GGA-PBEsol predicts that Zr4PtZn (C2/m, #12) (under biaxial strain of -1% in the (001) plane) has a density of states N(E) averaged over approximately EF ± 0.2 eV of 0.684 states/eV per atom, a strain energy of 2.606 meV atom⁻¹ and an average in-plane stress (tensile positive) of -2.114 GPa.

GGA-PBE gives In2BP2As (Imm2, #44) an aggregate compressional wave velocity VP of 5.190 km s⁻¹, a transverse sound velocity vt of the polycrystalline aggregate of 2.988 km s⁻¹ and a Debye temperature from elastic wave velocities of 355.2 K.

PBE+D3(BJ) predicts that PbSnSb2 (R3m, #160) has a calculated energy gap of 0.0 eV.

GGA-PBEsol gives InAlPSb (R3m, #160) (under biaxial strain of -2.4% in the (0001) plane) a relative change in the (0001) interplanar spacing of 1.585 %.

PBE+D3(BJ) gives SnSeS (P1) (+0.5% biaxial strain in the (001) plane) an average volume per atom of 24 Å³ per atom.

GGA-PBEsol predicts that Ni2PCl (P3m1, #156) has a magnetic moment per atom of 0.1 μB per atom.

PET-OMat-S (machine-learned potential) predicts that Co3Ge2 (P-6m2, #187) has a heat of formation of -0.1 eV/atom.

GGA-PBEsol gives Sn4ZnSe5 (I4/mmm, #139) (at 3 gigapascals) a dilatation ΔV/V of -5.276 %.

LAK gives Ti3NiSi8 (Pm-3m) (on the lattice of Co3NiSi8) a density of states N(E) averaged over approximately EF ± 0.4 eV of 0.466 states/eV per atom.

GGA-PBE gives HfSnTe2Se2 (C2, #5) (+1.5% uniaxial strain parallel to [100]) an average volume per atom of 39 Å³ per atom.

r²SCAN predicts that In6AsSb5 (Cm) has a heat of formation of -0.3 eV/atom.

PET-OMAD-S (machine-learned potential) gives In2B2PSbAs2 (C2, #5) a lowest zone-center optical phonon frequency (negative if imaginary) of 74.94 cm-1.

PET-MAD-S 1.6 (machine-learned potential) predicts that ScInN2 (C2/m) (+1.12% shear strain between [100] and [010]) has a strain energy of 0.417 meV atom⁻¹ and a shearing stress (τ) of 1.063 GPa.

GGA-PBE predicts that LuNiAs (Cmcm, #63) has an average volume per atom of 17 Å³ per atom.

GGA-PBE gives BaSc2HfO6 (R32) a heat of formation of -3.2 eV/atom.

SevenNet-l3i5 (machine-learned potential) predicts that CrMoN2 (P-3m1, #164) has a lowest zone-center optical phonon frequency (negative if imaginary) of 81.64 cm-1.

HSE gives ScAl3N4 (P3m1, #156) a calculated energy gap of 4.3 eV.

rev-vdW-DF2 predicts that PtSn4 (Ccce, #68) (under biaxial strain of +1.5% in the (001) plane) has an average volume per atom of 25 Å³ per atom. When unstrained PtSn4 (Ccce) is measured, the volume is 23.39 Å³/atom (diffraction).

GGA-PBEsol predicts that Zr2NbRu3Si3 (Amm2, #38) has a density of states N(E) averaged over approximately EF ± 0.2 eV of 0.602 states/eV per atom.

r²SCAN gives Rb3NaCo2F8 (P-3m1, #164) a magnetic moment per atom of 0.4 μB per atom.

LDA gives Sn2Pt2S7Se (P3m1, #156) (under biaxial strain of -2.25% in the (0001) plane) a mh* (harmonic average over directions) of 0.530 m0.

GGA-PBEsol gives ZrSi2O6 (C222, #21) (under biaxial strain of +1.2% in the (001) plane) (remark: doubtful) a mh* (harmonic average over directions) of 1.937 m0.

GGA-PBE predicts that cubic double perovskite barium iron molybdate (at 4.5 gigapascals) has an average volume per atom of 13 Å³ per atom. Measurements on Ba2FeMoO6 (Fm-3m) at ambient pressure find a volume of 13.13 Å³/atom (diffraction).

LDA predicts that Pb7Bi4Se13 (C2/m) (-0.5% uniaxial strain along [100]) has an average volume per atom of 28 Å³ per atom. Experimentally, unstrained Pb7Bi4Se13 (C2/m) has a volume of 28.43 Å³/atom (100 K, diffraction).

PET-OMat-S (machine-learned potential) gives ZrSiC2 (Pm, #6) an average volume per atom of 12 Å³ per atom.

SCAN predicts that NbW2Mo (Pm, #6) (at 6 gigapascals) has a density of states N(E) averaged over approximately EF ± 0.2 eV of 0.397 states/eV per atom and a mean Fermi speed of 8.094 10⁵ m/s.

r²SCAN+D4 gives RbAu4In6 (P-6m2, #187) a density of states N(E) averaged over approximately EF ± 0.4 eV of 0.324 states/eV per atom.

PET-OMAD-S (machine-learned potential) gives Ga2ScB3As6 (P3m1) (remark: without LO-TO splitting) an ω_max(Γ) of 654 cm-1.

PBE+D3(BJ) gives BeGeS3 (R3m, #160) (under biaxial strain of -1.6% in the (0001) plane) a relative change in the (0001) interplanar spacing of 0.597 %.

r²SCAN gives CoPdNi2Si8 (Cm, #8) an average volume per atom of 13 Å³ per atom.

vdW-DF2 predicts that HfAgGe (I4/mmm, #139) has a density of states N(E) averaged over approximately EF ± 0.2 eV of 0.248 states/eV per atom.

GGA-PBE predicts that Ge3C (C2/m, #12) has an average volume per atom of 17 Å³ per atom.